1. LiPdSn4 (No. 140): r2SCAN+rVV10 calculated band-gap energy 0.0 eV
2. platinum(II) sulfide (PtS) (No. 84): DFT-HSE06 calculated band-gap energy 1.3 eV; vs experiment: PtS (P42/mmc): optical gap 0.8 eV (298 K)
3. GeTeCl2 (No. 52): DFT-HSE06 calculated band-gap energy 1.9 eV
4. CoAl3O6 (No. 146): DFT-HSE06 calculated band-gap energy 4.8 eV
5. Sr2CdTeO6 (Fm-3m): DFT-HSE06 calculated band-gap energy 3.4 eV; vs experiment: Sr2CdTeO6 (P21/c): band gap 3.8 eV (powder, diffuse reflectance)
6. Zn2Zr3O8 (No. 212): DFT-HSE06 calculated band-gap energy 5.0 eV
7. Ba3Sn2 (No. 127): DFT-HSE06 calculated band-gap energy 0.0 eV
8. CaHg7Zn24Se32 (Cm): HSEsol calculated band-gap energy 1.7 eV
9. CaCdSb2 (No. 62): HSE06 with spin-orbit coupling calculated band-gap energy 0.0 eV
10. Bi4CdSe7 (No. 164): DFT-HSE06 calculated band-gap energy 0.9 eV
11. PdSi15B8P8 (No. 5): DFT-HSE06 calculated band-gap energy 0.0 eV
12. Ca2Ir2Ga (No. 71): r2SCAN+rVV10 calculated band-gap energy 0.0 eV
13. Cu2MgZrSe4 (No. 121): r2SCAN+rVV10 calculated band-gap energy 1.3 eV
14. ZnBeSe2 (No. 122): G0W0 with spin-orbit coupling calculated band-gap energy 4.0 eV
15. BaNb2V2O11 (No. 166): DFT-HSE06 calculated band-gap energy 3.6 eV
16. Fe3Se4S2 (No. 6): DFT-HSE06 calculated band-gap energy 1.5 eV
17. Zr4Co2In5 (No. 10): DFT-r2SCAN calculated band-gap energy 0.0 eV
18. Bi3S4 (No. 166): r2SCAN+rVV10 calculated band-gap energy 0.0 eV
19. ordered Mg0.75Cd0.25Te (No. 215), start: HSE06: G0W0 from HSE06 with spin-orbit coupling calculated band-gap energy 3.2 eV; vs experiment: Mg0.75Cd0.25Te (alloy, F-43m): band gap 2.8 eV (film)
20. HfTeSe4 (P2/m): vdW-DF-cx calculated band-gap energy 0.7 eV
21. AgIn5Te8 (No. 5): DFT-HSE06 calculated band-gap energy 0.9 eV; vs experiment: AgIn5Te8 (alloy, I-42m): band gap 0.99 eV (UV-vis absorption)
22. Al2Te4O11 (No. 14): DFT-HSE06 calculated band-gap energy 4.0 eV
23. Rb2K2OCl2 (No. 139): DFT-HSE06 calculated band-gap energy 2.1 eV
24. FeRu (No. 221): DFT-r2SCAN calculated band-gap energy 0.0 eV
25. Sc4BSe3 (No. 65): r2SCAN+rVV10 calculated band-gap energy 0.0 eV
26. TlIn2I3 (No. 11): DFT-HSE06 calculated band-gap energy 2.0 eV
27. Ba3Ge2N2 (P21/m): DFT-r2SCAN calculated band-gap energy 0.0 eV
28. CuHg2AlS4 (No. 82): r2SCAN+rVV10 calculated band-gap energy 0.5 eV
29. K3Mg2F7 (No. 139): DFT-HSE06 calculated band-gap energy 9.0 eV
30. Co4Ta2O9 (No. 165): DFT-HSE06 calculated band-gap energy 3.6 eV
31. Cs2CdTe2 (No. 72): DD-RSH-CAM with spin-orbit coupling calculated band-gap energy 3.4 eV
32. Pd5Se8 (No. 216): DFT-r2SCAN calculated band-gap energy 0.0 eV